Crystal & Space group & Case & Functional & Remark & Result & experimental value \\
\hline
MgRuIn & Amm2, #38 & -2.4% biaxial strain in the (001) plane & hybrid DFT (HSE06) & - & cell volume per atom 16.4 Å³/atom & - \\
Mn2Ag & I4/mmm & - & r2SCAN+SOC & not the ground state & theoretical electronic band gap 0.00 eV & - \\
ZnSiPAs & Cc, #9 & - & DSH & - & theoretical electronic band gap 1.78 eV & - \\
SrAu₂O₂ & I4₁/amd, #141 & - & hybrid DFT (HSE06) & - & theoretical lowest direct band-gap energy E_dir 2.425 eV & - \\
Ga5Al3Te3Se5 & P3m1 & at 2 GPa & GW (G0W0 from r2SCAN) & - & theoretical electronic band gap 1.25 eV & - \\
HfZn3Ga3 & R-3m & - & r2SCAN+SOC & - & near-Fermi-level density of states (DOS, window half-width ≈ 0.2 eV) 0.254 states/eV per atom & - \\
CaCuZnGe₂ & I4̄m2, #119 & - & DFT-PBEsol & - & lowest zone-centre optic mode frequency (negative when imaginary) 49.23 cm-1 & - \\
Ti₂CoRuSi₂ & R3m, #160 & - & SevenNet-0 (machine-learned potential) & doubtful: it relaxed to a cell whose proportions differ from the given one's by over 8% & K_0 173 GPa & - \\
GeSi₇ & Cm, #8 & - & MACE-MPA-0 (machine-learned potential) & - & cell volume per atom 20.8 Å³/atom & - \\
CrCo8 & I4/mmm & +2.4% uniaxial strain along [100] & SevenNet-0 (machine-learned potential) & - & strain-induced change in total energy 2.417 meV atom⁻¹; uniaxial stress (tension positive) 2.989 GPa & - \\
Ta2Mn3Al & Cmmm & +2.4% biaxial strain in the (001) plane & PBEsol+DMFT & - & maximum dynamically screened moment of a d shell in the paramagnetic state 0.726 μ_B; maximum equal-time d-shell moment 1.986 μ_B; quasiparticle mass enhancement 1.689 & - \\
Hf₂Sn & I4/mmm, #139 & -1.5% biaxial strain in the (001) plane & DFT (r2SCAN) & - & unit-cell edge length a 3.608 Å; lattice parameter c 9.816 Å; ρ_calc 12.36 g cm⁻³; avg. NN distance r_NN 3.017 Å; shortest Sn nearest-neighbour distance 3.017 Å; maximum first-shell Sn–neighbour separation r_max 3.608 Å & - \\
V2Rh & I4/mmm & - & SevenNet-0 (machine-learned potential) & - & formation energy from the elements -0.38 eV atom⁻¹ & - \\
Li₃BiS₄ & I4/mmm, #139 & - & DFT (r2SCAN) & - & formation energy from the elements -0.78 eV atom⁻¹ & - \\
Mn₅In & Cmmm, #65 & - & vdW-DF-C09 & - & magnetic moment 0.54 μB per atom & - \\
Fe₄Cd₃Ge & P4/mmm, #123 & - & DFT-PBEsol & - & polycrystalline shear wave velocity 2.417 km s⁻¹; θ_D from the mean sound velocity 332.1 K & - \\
Zr₃VC₃N & R3m, #160 & - & optB86b-vdW & - & near-Fermi-level density of states (DOS, window half-width ≈ 0.2 eV) 0.235 states/eV per atom & - \\
Li₅AgS₄ & C2/m, #12 & - & DFT-PBEsol & - & median ħω of optical transitions 1.744 eV & - \\
TaWMo₂S₈ & Cm, #8 & -3.6% biaxial strain in the (100) plane & r2SCAN+D3(BJ) & - & near-Fermi-level density of states (DOS, window half-width ≈ 0.4 eV) 0.281 states/eV per atom; strain-induced change in total energy 45.67 meV atom⁻¹; average of the two in-plane principal stresses (tension taken as positive) -11.71 GPa & - \\
GaAl₃BAs₅ & R3m, #160 & R3m order with 29% unlike pairs & DFT-PBEsol & - & relative energy vs. the R3m ordering with 14% heteroatomic pairs 7.807 meV atom⁻¹ & - \\
B2 NiO & - & - & DFT (r2SCAN) & not the ground state & ρ_calc 7.151 g cm⁻³; avg. NN distance r_NN 2.242 Å; unit-cell edge length a 2.589 Å; mean Ni-site bond distance (CN = 8) 2.242 Å & NiO (Fm-3m): density 6.72 g/cm³ (298 K) \\
C₁₂Cl₈N₄O₂ & C2/m, #12 & - & DFT (LDA) & - & theoretical lowest direct band-gap energy E_dir 1.012 eV & - \\
Ag₃P₁₁ & Cm, #8 & -3% biaxial strain in the (001) plane & SCAN & - & electron effective mass 0.46 m0 & - \\
CoFe₃N₄ & Pc, #7 & - & hybrid DFT (HSE06) & - & theoretical electronic band gap 0.00 eV & - \\
CoPt3 & Pm-3m & +2% biaxial strain in the (110) plane, other dimensions held & DFT-PBEsol & - & magnetic moment 0.77 μB per atom & unstrained Co0.25Pt0.75 (Pm-3m): saturation moment per atom 0.61 μB \\
ZrV₂Ti₃Ge₂Si & Amm2, #38 & - & DFT-PBEsol & - & formation energy from the elements -0.56 eV atom⁻¹ & - \\
RbKPb₂Bi₂ & P3m1, #156 & - & hybrid DFT (HSE06) & - & cell volume per atom 41.6 Å³/atom & - \\
Ti₂FeIr₂CuGa₂ & P4̄m2, #115 & -1.5% biaxial strain in the (001) plane & MACE-MPA-0 (machine-learned potential) & - & strain-induced change in total energy 3.092 meV atom⁻¹; average of the two in-plane principal stresses (tension taken as positive) -2.141 GPa & - \\
Hf₃TaAl₂C₂ & P3m1, #156 & - & LAK & - & near-Fermi-level density of states (DOS, window half-width ≈ 0.4 eV) 0.281 states/eV per atom & - \\
In₄GaN₅ & I4/m, #87 & -1.6% uniaxial strain along [100] & hybrid DFT (HSE06) & - & lattice parameter c 4.615 Å; ρ_calc 8.399 g cm⁻³; avg. NN distance r_NN 2.195 Å; shortest N nearest-neighbour distance 2.127 Å; maximum first-shell N–neighbour separation r_max 2.412 Å; average Poisson strain 0.507 % & - \\
Cd₃MgSSe₃ & P3m1, #156 & - & HLE17 & - & electron effective mass 0.19 m0 & - \\
Zr2FeRh & P4/mmm & - & MACE-MPA-0 (machine-learned potential) & without LO-TO splitting & highest Γ-point phonon frequency 217 cm-1 & - \\